Mo<sub>2</sub>W<sub>3</sub>Ta<sub>2</sub> (#12) was studied in r²SCAN+SOC, where its DOS within ~0.4 eV of E<sub>F</sub> equals 0.454 states/eV per atom.
Within r²SCAN+SOC, Cs-site K (KCs) in NbCs<sub>2</sub>ClI<sub>5</sub> (#107) (12.5% K) is found to have a DOS within ~0.4 eV of E<sub>F</sub> of 0.733 states/eV per atom.
Within DFT-PBEsol, Sn<sub>3</sub>Rh<sub>4</sub>As (#6) is found to have a DOS within ~0.4 eV of E<sub>F</sub> of 0.448 states/eV per atom.
Pd<sub>4</sub>Cr (#87) was studied in DFT-PBEsol (remark: not the ground state), where its DOS within ~0.4 eV of E<sub>F</sub> equals 1.226 states/eV per atom, its spin polarisation in the vicinity of the Fermi level equals 42.20 %, its Hill shear modulus equals 63.13 GPa, its VRH-averaged elastic modulus E equals 170.2 GPa, its stiffness matrix element C11 equals 258.6 GPa and its stiffness matrix element C12 equals 139.5 GPa.
Within DFT-PBEsol, Al-site Cd (CdAl) (site 2 of 2) in Al<sub>3</sub>La<sub>9</sub>N<sub>2</sub> (#164) (1 in 6) is found to have a DOS within ~0.4 eV of E<sub>F</sub> of 0.928 states/eV per atom.
Ga<sub>2</sub>Al<sub>2</sub>IrCo<sub>3</sub> (#47) was studied in DFT-PBEsol, where its DOS within ~0.4 eV of E<sub>F</sub> equals 0.489 states/eV per atom, its spin polarisation in the vicinity of the Fermi level equals 2.87 %, its Hill shear modulus equals 96.73 GPa, its VRH-averaged elastic modulus E equals 251.3 GPa, its maximum zone-centre phonon frequency ω<sub>max</sub> of the modelled cell equals 380.2 cm-1 and its highest spin moment of any atom equals 0.128 Bohr magnetons.
Within DFT (r2SCAN), CoCu (R-3m) is found to have a DOS within ~0.4 eV of E<sub>F</sub> of 0.568 states/eV per atom, a spin polarisation in the vicinity of the Fermi level of -52.50 % and a highest spin moment of any atom of 1.929 Bohr magnetons.
Within optPBE-vdW, Fe3Si (P4/mmm) is found to have a DOS within ~0.4 eV of E<sub>F</sub> of 0.831 states/eV per atom, a spin polarisation in the vicinity of the Fermi level of 20.93 % and a highest spin moment of any atom of 2.285 Bohr magnetons. When Fe3Si (Fm-3m) is measured, the ordered moment is 2.4 μB (for Fe).
A neutral interstitial Xe atom (Xe<sub>i</sub>) in Al<sub>3</sub>Pd<sub>5</sub> (#193) (32-atom cell) was studied in vdW-DF3-opt1, where its DOS within ~0.4 eV of E<sub>F</sub> equals 0.293 states/eV per atom.
Within N12-SX, Cu<sub>5</sub>Ag<sub>4</sub> (#156) is found to have a DOS within ~0.4 eV of E<sub>F</sub> of 0.230 states/eV per atom.
Cu<sub>3</sub>Pd<sub>2</sub> (#12) was studied in HSE12s, where its DOS within ~0.4 eV of E<sub>F</sub> equals 0.201 states/eV per atom.
CdB<sub>2</sub> (#191) was studied in DFT-PBEsol, where its DOS within ~0.4 eV of E<sub>F</sub> equals 0.232 states/eV per atom.
SnSiTe<sub>3</sub> (#162) was studied in r²SCAN+rVV10, where its DOS within ~0.4 eV of E<sub>F</sub> equals 0.332 states/eV per atom.
A neutral interstitial H atom (H<sub>i</sub>) in WBe<sub>12</sub> (#139) (52-atom cell) was studied in rVV10, where its DOS within ~0.4 eV of E<sub>F</sub> equals 0.163 states/eV per atom.
Within HSE03, In<sub>7</sub>GeN<sub>6</sub>As<sub>2</sub> (#1) (middle pair) (remark: doubtful) is found to have a DOS within ~0.4 eV of E<sub>F</sub> of 0.130 states/eV per atom.
Within hybrid DFT (HSE06), a neutral W-on-Mn antisite (site 4 of 4) in W3MoMn8 (P3m1) (36-atom cell) is found to have a DOS within ~0.4 eV of E<sub>F</sub> of 0.828 states/eV per atom.